## W$_2$Mo$_2$Se$_7$Te (No. 156), +1% biaxial strain in the (0001) plane
PBE+D3(BJ) results
lattice constant a: 3.338 Å
lattice constant c: 25.67 Å
density: 8.311 g/cm³
mean distance to the nearest neighbour: 2.555 Å
shortest distance from W to its first shell of neighbours: 2.546 Å
longest distance from W to its first shell of neighbours: 2.548 Å

## NbMoNi$_4$Al$_2$ (No. 123)
PBEsol results
lattice constant a: 4.153 Å
lattice constant c: 5.900 Å
density: 7.792 g/cm³
mean distance to the nearest neighbour: 2.538 Å
shortest distance from Mo to its first shell of neighbours: 2.529 Å
longest distance from Mo to its first shell of neighbours: 2.529 Å

## Cu (Im-3m)
LDA results
lattice constant a: 2.804 Å
density: 9.568 g/cm³
mean distance to the nearest neighbour: 2.429 Å
shortest distance from Cu to another atom: 2.429 Å
lab value: Cu (fcc, Fm-3m): density 8.9 g/cm³

## Cd$_3$In$_2$GeO$_8$ (No. 8), -2% uniaxial strain along [100]
LDA results
lattice constant a: 17.64 Å
lattice constant b: 3.372 Å
lattice constant c: 6.204 Å
density: 6.952 g/cm³
mean distance to the nearest neighbour: 2.015 Å
shortest distance from O to its first shell of neighbours: 1.766 Å

## RbCr$_3$P$_5$O$_{19}$ (No. 8)
PBE+U results
lattice constant a: 9.375 Å
lattice constant b: 14.14 Å
lattice constant c: 6.327 Å
β of the conventional cell: 106.1 °

## Ba$_2$TiSnO$_6$ (No. 123), +4.5% uniaxial strain along [110]
r²SCAN results
lattice constant a: 4.154 Å
lattice constant c: 8.020 Å
density: 6.456 g/cm³
mean distance to the nearest neighbour: 2.188 Å
shortest distance from Ti to its first shell of neighbours: 1.934 Å
longest distance from Ti to its first shell of neighbours: 2.077 Å

## LiNbO$_3$ (No. 99)
PBEsol results
lattice constant a: 3.897 Å
lattice constant c: 4.076 Å
density: 3.966 g/cm³
mean distance to the nearest neighbour: 1.925 Å
shortest distance from O to its first shell of neighbours: 1.792 Å
longest distance from O to its first shell of neighbours: 2.086 Å
lab value: LiNbO3 (point group 3m, R3c): density 4.7 g/cm³ (single crystal)

## InAlAsSb (No. 160)
PBEsol results
lattice constant a: 4.337 Å
lattice constant c: 21.13 Å
density: 4.900 g/cm³
mean distance to the nearest neighbour: 2.556 Å

## ordered Sc$_{0.8}$Al$_{0.2}$N (No. 166), -3.6% biaxial strain in the (0001) plane
PBE results
lattice constant a: 3.024 Å
lattice constant c: 38.80 Å
density: 4.487 g/cm³
mean distance to the nearest neighbour: 2.162 Å
shortest distance from Al to its first shell of neighbours: 2.084 Å
longest distance from Al to its first shell of neighbours: 2.084 Å

## TaMoGeSi3 (Amm2), -1.5% biaxial strain in the (001) plane
PBEsol results
lattice constant a: 4.534 Å
lattice constant b: 4.537 Å
lattice constant c: 8.109 Å
density: 8.637 g/cm³
mean distance to the nearest neighbour: 2.629 Å
shortest distance from Mo to its first shell of neighbours: 2.630 Å

## ordered Mo$_{0.5}$W$_{0.5}$O$_3$ (No. 99), -1.6% biaxial strain in the (001) plane
PBE results
lattice constant a: 5.245 Å
lattice constant c: 4.177 Å
density: 5.430 g/cm³
mean distance to the nearest neighbour: 1.807 Å
shortest distance from W to its first shell of neighbours: 1.749 Å
longest distance from W to its first shell of neighbours: 1.895 Å

## YLuGa$_2$O$_6$ (No. 121), at 10 GPa
PBE results
lattice constant a: 5.282 Å
lattice constant c: 7.570 Å
density: 7.853 g/cm³
mean distance to the nearest neighbour: 1.997 Å
shortest distance from Ga to its first shell of neighbours: 1.892 Å
longest distance from Ga to its first shell of neighbours: 1.953 Å

## SnZnO$_2$ (No. 11)
rVV10 results
lattice constant a: 4.914 Å
lattice constant b: 3.584 Å
lattice constant c: 7.458 Å
density: 5.585 g/cm³
mean distance to the nearest neighbour: 2.051 Å
β of the conventional cell: 102.0 °

## TlPbI$_3$ (No. 63)
PBEsol results
lattice constant a: 4.570 Å
lattice constant b: 14.87 Å
lattice constant c: 11.66 Å
density: 6.638 g/cm³
mean distance to the nearest neighbour: 3.233 Å
lab value: a = 4.622, b = 14.871, c = 11.814 Å (295 K, powder X-ray diffraction, on the paper's own axes), density 6.39 g/cm³ (single crystal)

## α-SnO (No. 129), -0.8% biaxial strain in the (001) plane
PBE+D3(BJ) results
lattice constant a: 3.807 Å
lattice constant c: 4.770 Å
density: 6.471 g/cm³
mean distance to the nearest neighbour: 2.236 Å
shortest distance from Sn to its first shell of neighbours: 2.236 Å
longest distance from Sn to its first shell of neighbours: 2.236 Å
lab value: unstrained SnO (litharge type (B10), P4/nmm): a = 3.802, c = 4.836 Å (299 K); unstrained SnO (tetragonal, P4/nmm): density 6.446 g/cm³

## Cs$_2$NaLaCl$_6$ (No. 123), at 8 GPa
r²SCAN results
lattice constant a: 7.178 Å
lattice constant c: 5.249 Å
density: 3.932 g/cm³
mean distance to the nearest neighbour: 2.732 Å
shortest distance from Cs to its first shell of neighbours: 3.589 Å
longest distance from Cs to its first shell of neighbours: 3.652 Å
lab value: Cs2NaLaCl6 (elpasolite, Fm-3m): density 3.26 g/cm³ (single crystal, Ce-doped)

## Al$_2$TaNbO$_8$ (No. 8), -2.4% biaxial strain in the (010) plane
PBE results
lattice constant a: 11.97 Å
lattice constant b: 3.865 Å
lattice constant c: 6.369 Å
density: 5.393 g/cm³
mean distance to the nearest neighbour: 1.852 Å
shortest distance from O to its first shell of neighbours: 1.774 Å

## CdInTeSe (No. 123)
PBEsol results
lattice constant a: 4.182 Å
lattice constant c: 5.834 Å
density: 7.059 g/cm³
mean distance to the nearest neighbour: 2.917 Å
shortest distance from In to its first shell of neighbours: 2.917 Å
longest distance from In to its first shell of neighbours: 2.957 Å

## MgGeO$_3$ (No. 12), +1% biaxial strain in the (001) plane
PBEsol results
lattice constant a: 12.75 Å
lattice constant b: 3.067 Å
lattice constant c: 5.770 Å
density: 4.356 g/cm³
mean distance to the nearest neighbour: 1.808 Å
shortest distance from Mg to its first shell of neighbours: 2.016 Å
lab value: unstrained MgGeO3 (ilmenite, R-3): density 4.97 g/cm³

## BAl$_5$N$_5$P (No. 156)
LDA results
lattice constant a: 3.107 Å
lattice constant c: 15.18 Å
density: 3.228 g/cm³
mean distance to the nearest neighbour: 1.839 Å
shortest distance from B to its first shell of neighbours: 1.580 Å
longest distance from B to its first shell of neighbours: 1.580 Å

## KLaZr$_2$O$_6$ (No. 51)
PBE results
lattice constant a: 5.840 Å
lattice constant b: 8.337 Å
lattice constant c: 5.839 Å
density: 5.332 g/cm³
mean distance to the nearest neighbour: 2.190 Å
shortest distance from Zr to another atom: 2.066 Å

## Cu$_2$CoSn (No. 225), at 4 GPa
r²SCAN results
remark: doubtful: the run may have ended in a false, metastable or unconverged electronic or spin state
lattice constant a: 5.969 Å
density: 9.518 g/cm³
mean distance to the nearest neighbour: 2.585 Å
shortest distance from Cu to its first shell of neighbours: 2.585 Å
longest distance from Cu to its first shell of neighbours: 2.585 Å
lab value: Cu2CoSn (Heusler, Fm-3m) at ambient pressure: a = 5.982 Å

## ScTaPb2Ge2 (C2), +1.5% biaxial strain in the (100) plane
PBE results
lattice constant a: 5.632 Å
lattice constant b: 9.531 Å
lattice constant c: 5.582 Å
density: 10.13 g/cm³
mean distance to the nearest neighbour: 2.867 Å
shortest distance from Ge to its first shell of neighbours: 2.832 Å

## AgPbAs (P42/mmc), at 1.5 GPa
PBEsol results
lattice constant a: 4.863 Å
lattice constant c: 6.712 Å
density: 8.161 g/cm³
mean distance to the nearest neighbour: 2.606 Å
shortest distance from Ag to its first shell of neighbours: 2.431 Å
longest distance from Ag to its first shell of neighbours: 2.431 Å